Computed values

We ran PET-OMat-S (machine-learned potential) on HgZn$_2$SeTe$_2$ (P3m1, no. 156) and found that its formation energy is -0.39 eV/atom.
We ran PET-OMat-S (machine-learned potential) on Sm2CuS4 (I4/mmm) and found that its formation energy is -1.37 eV/atom.
When WReS$_3$Se (Cm, no. 8) is calculated with PBE+D3(BJ), the formation energy is -0.58 eV/atom.
We ran r²SCAN on B2 RuZr and found that its formation energy is -0.74 eV/atom. As measured, it has a formation enthalpy of -137 kJ/mol (calorimetry).